Calculated properties

compound & symmetry & case & method & V/N [Å^3/atom] & measured \\
\hline
tetragonal SrNi$_2$As$_2$ & I4/mmm & at p = 1.5 GPa & MACE-MPA-0 (machine-learned potential) & 17.5 & - \\
fcc Ir & Fm-3m & - & PBE & 14.5 & volume = 14.15 Å³/atom (diffraction) \\
Pt2GeSi & Pmn21 & -0.5% biaxial strain in the (010) plane & PET-OMat-S (machine-learned potential) & 16.0 & - \\
trigonal titanium(IV) oxide & P3$_1$21 & -0.5% strain applied along the [11-20] axis & PBE & 20.1 & unstrained TiO2 (P42/mnm): volume = 10.41 Å³/atom (diffraction) \\
monoclinic Ga$_3$AlP$_3$As & Cm & - & GFN1-xTB (tight binding) & 22.4 & - \\
cubic VCoSi & F-43m & +1% strain applied along the [001] axis & AM05 & 12.9 & unstrained VCoSi (Pnma): volume = 12.23 Å³/atom (293 K, diffraction) \\
tetragonal LaYAu$_2$Bi$_4$ & P4mm & - & PET-OMat-S (machine-learned potential) & 27.6 & - \\
orthorhombic GeIn$_2$S$_2$Te$_2$ & Imm2 & - & PBEsol & 25.2 & - \\